Computed values

When ordered GaP0.5Sb0.5 (space group P3m1, #156) is calculated with LDA (VWN), the density of states within about 0.2 eV of the Fermi energy is 0.057 states/eV per atom.
We ran PBE on Fe7Ca2P4 (space group Pmn21, #31) and found that its net magnetic moment μ is 0.60 μB/atom.
We ran CHGNet 0.3.0 (machine-learned potential) on NiLiO2 (space group P4/mmm, #123) and found that its cell volume per atom is 8.4 A^3/atom.
We ran PBEsol on PdRbCsIBr5 (space group Imm2, #44) (remark: doubtful: the gap is so narrow that the bands may be crossed or inverted) and found that its computed minimum direct band gap is 0.238 eV.
When AuAl2 (space group I4/mcm, #140) (on the lattice of Al2Cu) is calculated with PBEsol, the density of states within about 0.4 eV of the Fermi energy is 0.278 states/eV per atom.
When SnPd2Li (space group Fm-3m, #225) is calculated with PBEsol, the cell volume per atom is 15.3 A^3/atom. When it is measured, the volume is 15.36 Å³/atom (diffraction).
We ran HSEsol on a 2D sheet of GeSSe (remark: doubtful: the step to a band edge, which was taken from another method's bands, may not hold here) and found that its computed minimum direct band gap is 1.375 eV.
We ran PBEsol on Sr2PtSeO6 (space group C2/m) (on the lattice of Sr2PtTeO6) and found that its total (electronic + ionic) dielectric constant is 12.3.
We ran PBE on Ta2MgBaN4 (space group I-4m2, #119) and found that its density of states within about 0.2 eV of the Fermi energy is 0.338 states/eV per atom.
When ordered Zr0.25Ti0.75O2 (space group P-4m2, #115) (+1.2% biaxial strain in the (001) plane) is calculated with PET-MAD-S 1.6+D3(BJ) (machine-learned potential), the cell volume per atom is 12.1 A^3/atom.
When V6GaSi (space group Pm-3) (+1.5% biaxial strain in the (001) plane) is calculated with MACE-MPA-0 (machine-learned potential), the total energy per atom referenced to zero strain is 4.125 meV atom⁻¹ and the direction-averaged in-plane stress σip (positive for tension) is 3.231 GPa.
We ran PBE+U on NiCuSi2O6 (space group C2/c, #15) and found that its E_form is -2.34 eV per atom.
When NaTl (space group Fd-3m) is calculated with optB86b-vdW, the cell volume per atom is 26.8 A^3/atom. In the lab, NaTl (Fd-3m) shows a volume of 25.97 Å³/atom (diffraction).
We ran rev-vdW-DF2 on PbSi2C2Sn (space group P3m1, #156) (-1.2% uniaxial strain along [0001]) and found that its computed bandgap is 0.00 eV.
When BaSrBi6 (space group P4/mmm) (-1% uniaxial strain along [100]) is calculated with PBE, the uniaxial stress (tension positive) is -0.148 GPa.
When Co7P5Sb2 (space group Cmc21) is calculated with PBE, the a-axis length is 23.67 Å, the b-axis length is 6.129 Å and the c is 5.124 Å.
We ran PBEsol on ReW3 (space group Immm, #71) (+0.8% uniaxial strain along [010]) and found that its density of states within about 0.2 eV of the Fermi energy is 0.644 states/eV per atom, its mean carrier speed at the Fermi energy is 6.235 10⁵ m/s, its total energy per atom referenced to zero strain is 0.947 meV atom⁻¹ and its uniaxial stress (tension positive) is 2.958 GPa.
We ran HSE06@PBE on Ga2AlP3 (space group I-4m2) (+1% uniaxial strain along [100]) and found that its computed bandgap is 2.20 eV.
When Sc2SrB2O7 (space group R32, #155) (on the lattice of BaSc2B2O7) is calculated with r²SCAN+rVV10, the computed minimum direct band gap is 4.633 eV.
We ran r2SCAN on Fe2CoO4 (space group Fd-3m, #227) (-3% biaxial strain in the (001) plane) (remark: doubtful) and found that its cell volume per atom is 10.5 A^3/atom.
We ran PBE+D3(BJ) on CuSbPCl (space group P3m1) (-0.75% biaxial strain in the (0001) plane) (remark: doubtful) and found that its strain along the (0001) plane normal is 0.887 %.
We ran PBEsol on O3-CoNaO2 (space group R-3m, #166) (remark: doubtful) and found that its total (electronic + ionic) dielectric constant is 11.0.
We ran PBEsol on AlY2InN4 (space group P3m1, #156) (P3m1 order with 10% unlike pairs) and found that its crystallographic density Dx is 5.081 g cm⁻³, its avg. NN distance rNN is 2.086 Å, its a-axis length is 3.568 Å and its c is 22.27 Å.
When TiYO3 (space group Pm-3m, #221) is calculated with PET-OMat-S (machine-learned potential), the bulk modulus B is 179 GPa. Experiment gives TiYO3 (orthorhombic perovskite (GdFeO3 type), Pnma) a bulk modulus of 163 GPa (295 K, synchrotron powder XRD in diamond-anvil cell).
We ran rVV10 on GeZrCSn (space group R3m, #160) and found that its crystallographic density Dx is 5.545 g cm⁻³, its avg. NN distance rNN is 2.357 Å, its a-axis length is 3.801 Å, its c is 21.15 Å and its mean distance d_avg of the 3 nearest atoms from the Zr site is 2.255 Å.
We ran PET-OMat-S (machine-learned potential) on ilmenite-type MnGeO3 (space group R-3) and found that its cell volume per atom is 10.9 A^3/atom. Experiment gives MnGeO3 (Pbca) a volume of 12.20 Å³/atom (diffraction).
When L12 GaPt3 (space group Pm-3m, #221) is calculated with PBEsol, the cell volume per atom is 14.7 A^3/atom. Measurements on GaPt3 (P4/mbm) find a volume of 14.76 Å³/atom (diffraction).
When WSiC2 (space group P3m1, #156) (P3m1 order with 12% unlike pairs) is calculated with PET-OMat-S (machine-learned potential), the cell volume per atom is 11.7 A^3/atom.
We ran r2SCAN on a 2D sheet of Sn3CdO4 (on the lattice of MgSn3O4) (remark: doubtful) and found that its ionization energy is 5.67 eV.
When Al2PCl2Br (space group P2/m, #10) (+4.5% shear strain between [001] and [010]) is calculated with LDA (remark: doubtful: the cell may not be fully relaxed), the computed minimum direct band gap is 1.752 eV.
When 51R-SiC is calculated with Vashishta (force field), the cell volume per atom is 10.3 A^3/atom. Measurements on it find a volume of 10.34 Å³/atom (51-layer polytype, diffraction).
When Ga2CaGeO6 (space group R-3, #148) (at 3 GPa) is calculated with r2SCAN, the cell volume per atom is 11.8 A^3/atom.